Q: What does r2SCAN+rVV10 give for Y<sub>2</sub>Rh<sub>4</sub>AlGa<sub>3</sub> in Amm2, orthorhombic?
A: The theoretical band gap is 0.00 eV.

Q: What does PBEsol give for Ra<sub>2</sub>ZnF<sub>6</sub> in P-3m1, trigonal?
A: The theoretical band gap is 5.35 eV.

Task: estimate the DD-r2SCANH result for Zn<sub>5</sub>SeS<sub>3</sub>Te in Cm, monoclinic.
Answer: theoretical band gap 2.55 eV

Q: What does rVV10 give for Nb3Te2 in I4/mmm (+2% biaxial strain in the (001) plane, other dimensions held)?
A: The theoretical band gap is 0.00 eV.

Q: What does HSE06 give for Ba<sub>2</sub>As in I4/mmm, tetragonal?
A: The theoretical band gap is 0.00 eV.

Q: What does PBEsol+DMFT give for Nb8Ag in I4/mmm (-1% biaxial strain in the (001) plane)?
A: The theoretical band gap is 0.00 eV.

Q: What does LDA give for gamma-InSe in R3m?
A: The theoretical band gap is 0.18 eV.
In the lab, it shows a band gap of 1.32 eV (rhombohedral, indirect).

Q: What does r²SCAN give for ordered ZnSe<sub>0.5</sub>Te<sub>0.5</sub> in P3m1, trigonal (pressure: 2 GPa)?
A: The theoretical band gap is 1.10 eV.
When ZnSe0.5Te0.5 (alloy, F-43m) at ambient pressure is measured, the band gap is 2.3 eV.

Task: estimate the DD-r2SCANH result for CdI2-type PtO<sub>2</sub>.
Answer: theoretical band gap 2.76 eV
Experimentally, PtO2 (P-3m1) has a band gap of 1.8 eV (nanostructure, quoted from Jin et al.).

Task: estimate the PBEsol result for KGaC<sub>2</sub>O<sub>6</sub> in R-3, rhombohedral (keeping the KAlC<sub>2</sub>O<sub>6</sub> lattice).
Answer: theoretical band gap 3.98 eV

Q: What does BLYP give for ScAl<sub>5</sub>N<sub>6</sub> in P-4m2, tetragonal (-1.6% biaxial strain parallel to (110))?
A: The theoretical band gap is 2.80 eV.

Q: What does HSE06 give for Sr<sub>2</sub>HgO<sub>3</sub> in R-3m, rhombohedral?
A: The theoretical band gap is 3.73 eV.

Q: What does HSE06 give for Ti<sub>4</sub>Ir<sub>3</sub>RhSb<sub>4</sub> in P-43m, cubic?
A: The theoretical band gap is 1.69 eV.

Task: estimate the HSE06 result for CdZn<sub>3</sub>W<sub>4</sub>Se<sub>16</sub> in P2, monoclinic.
Answer: theoretical band gap 0.00 eV

Task: estimate the TPSSh result for CsTlSe in C2/m.
Answer: theoretical band gap 1.90 eV

Task: estimate the HSE12 result for VW<sub>3</sub> in P4/mmm, tetragonal.
Answer: theoretical band gap 0.00 eV

Q: What does HSE06 give for B1 ZnO (uniaxial [001] strain of -0.75%)?
A: The theoretical band gap is 2.63 eV.
In the lab, unstrained ZnO (phase not stated) shows a band gap of 3.4 eV (Zn-excess phosphor).

Q: What does ωB97X give for ordered In<sub>0.5</sub>Ga<sub>1.5</sub>O<sub>3</sub> in R-3, rhombohedral?
A: The theoretical band gap is 8.84 eV.
When In0.5Ga1.5O3 (alloy) is measured, the band gap is 4.55 eV (PLD film).

Q: What does HSE06 give for Li<sub>3</sub>Ta<sub>2</sub>BiO<sub>9</sub> in P-3m1, trigonal?
A: The theoretical band gap is 3.56 eV.

Task: estimate the LMBJ result for OsGaAl in I4mm.
Answer: theoretical band gap 0.24 eV

Q: What does LDA give for MgTaNi2 in P4/mmm?
A: The theoretical band gap is 0.00 eV.

Q: What does HSE06 give for Pb<sub>2</sub>Zn<sub>2</sub>S<sub>3</sub>Te in P3m1, trigonal?
A: The theoretical band gap is 1.18 eV.

Task: estimate the CAM-B3LYP result for F in P6<sub>3</sub>/m, hexagonal.
Answer: theoretical band gap 10.33 eV

Q: What does r²SCAN give for KMgPCl<sub>6</sub> in P312, trigonal?
A: The theoretical band gap is 3.43 eV.

Q: What does r²SCAN give for Sr<sub>2</sub>InSi in Amm2, orthorhombic?
A: The theoretical band gap is 0.00 eV.

Task: estimate the HSE06 result for L12 FePd<sub>3</sub> (pressure: 5 GPa).
Answer: theoretical band gap 0.00 eV
Measurements on FePd3 (Pm-3m) at ambient pressure find a band gap of 0 eV (a metal, no gap).

Task: estimate the HISS result for ZnSiSb2 in I-42d.
Answer: theoretical band gap 1.40 eV

Q: What does HSEsol give for ScGaAl<sub>2</sub>N<sub>4</sub> in Cmmm, orthorhombic (pressure: 8 GPa)?
A: The theoretical band gap is 3.37 eV.

Task: estimate the PBEsol+DMFT result for Rh<sub>2</sub>Pd<sub>3</sub> in I4/mmm, tetragonal.
Answer: theoretical band gap 0.00 eV

Q: What does sX-LDA give for Mg<sub>2</sub>CdZnO<sub>4</sub> in P-4m2, tetragonal (+2% biaxial strain parallel to (001))?
A: The theoretical band gap is 2.78 eV.

Task: estimate the MGGAC result for alpha-MnSe in Fm-3m, cubic (remark: not the ground state).
Answer: theoretical band gap 0.60 eV
When it is measured, the band gap is 2.5 eV (NaCl type).

Task: estimate the HSE12s result for NbVMo<sub>2</sub> in Imm2, orthorhombic.
Answer: theoretical band gap 0.00 eV